Computed values

Task: estimate the r2SCAN result for orthorhombic Sc8Ru2Ag (space group Imm2).
Answer: atomic volume 20.8 Å³/atom

Task: estimate the r2SCAN result for CuAl (space group Pm-3m).
Answer: atomic volume 12.9 Å³/atom
When CuAl (C2/m) is measured, the volume is 14.03 Å³/atom (diffraction).

Q: What does r2SCAN give for PdPtCu (space group I4mm)?
A: The atomic volume is 13.9 Å³/atom.

Q: What does r2SCAN give for orthorhombic Hf3FeN (space group Cmcm)?
A: The atomic volume is 15.6 Å³/atom.